Simulation summary

1. orthorhombic Cd4SSe2Te (Pmmm): MACE-MPA-0 (machine-learned potential) ΔEf -0.44 eV per atom
2. Ta4MoWCo2 (P4/mmm), 1 + 1 superlattice: LDA (remark: doubtful: it includes the strain energy of another functional's geometry) ΔEf -0.08 eV per atom
3. CsRbCu2S4 (Amm2), 1 + 1 superlattice: r2SCAN+D3(BJ) (remark: doubtful: it includes the strain energy of another functional's geometry) ΔEf -0.71 eV per atom
4. orthorhombic GeS2 (Ibam): RPBE+D3 (remark: doubtful: it includes the strain energy of another functional's geometry) ΔEf -0.38 eV per atom; vs measured: GeS2 (P21/c): formation enthalpy = -125 kJ/mol (at 298 K, by fluorine bomb calorimetry)
5. NiClBr, 2D form: MACE-MPA-0+D3(BJ) (machine-learned potential) ΔEf -0.63 eV per atom
6. Be8Cu2MgCd (P-4m2), 2 + 2 superlattice: SevenNet-0 (machine-learned potential) ΔEf 0.00 eV per atom
7. chalcopyrite ZnSnAs2: r²SCAN ΔEf -0.27 eV per atom; vs measured: formation enthalpy = -58.6 kJ/mol
8. triclinic Ge2SnSiO8 (P1), m/n superlattice, m = 1, n = 1: GGA-PBE (remark: doubtful: it includes the strain energy of another functional's geometry) ΔEf -1.79 eV per atom
9. TiPdCdZn (Pmm2): PET-MAD-S 1.6 (machine-learned potential) ΔEf -0.23 eV per atom
10. trigonal In2Ga4AsPSb4 (P3m1), m/n superlattice, m = 2, n = 2: GGA-PBE (remark: doubtful: it includes the strain energy of another functional's geometry) ΔEf -0.18 eV per atom
11. orthorhombic ZrTi2VSi2Ge2 (Pmmm), m/n superlattice, m = 2, n = 2: RPBE ΔEf -0.37 eV per atom
12. hexagonal Ni2SbAs (P-6m2): PET-OMat-S (machine-learned potential) ΔEf -0.24 eV per atom